* La3Ni8P8 in P4/mmm: r²SCAN volume 16.1 Å³/atom
* ZrTa2C2 in Immm: r²SCAN volume 13.9 Å³/atom
* Hf12HgTl2Pb4B6Bi3 in P-6m2: r²SCAN+rVV10 volume 20.6 Å³/atom
* SrAg2SiSe4 in I222: r²SCAN+rVV10 volume 24.6 Å³/atom
* LuCuZn2O4 in R-3m: r²SCAN volume 13.0 Å³/atom
* Ti4AlSnB3N in P-6m2: r²SCAN volume 12.3 Å³/atom
* ScZr3C3 in C2/m: r²SCAN+rVV10 volume 14.9 Å³/atom
* Ca2YMoO5N in Cmc21: r²SCAN volume 14.4 Å³/atom
* Zr2SnO6 in P42/mnm: r²SCAN volume 12.6 Å³/atom
* LiPtRhO4 in P2/m: r²SCAN volume 11.6 Å³/atom
* InBO3 (indium borate) in C2: r²SCAN volume 10.2 Å³/atom; vs experiment: InBO3 (R-3c): volume 10.36 Å³/atom (296 K, diffraction)
* MoN in P63/mmc: r²SCAN volume 10.0 Å³/atom; vs experiment: MoN (P63mc): volume 10.01 Å³/atom (diffraction)
* Mg2W3O8 in P63mc: r²SCAN volume 11.0 Å³/atom
* CaMgS2 in Pmma: r²SCAN volume 20.3 Å³/atom
* CaCu2O4 in I41/a: r²SCAN+U+rVV10 volume 10.8 Å³/atom
* scheelite-type SrMoO4 in I41/a: r²SCAN volume 14.6 Å³/atom; vs experiment: volume 14.59 Å³/atom (diffraction)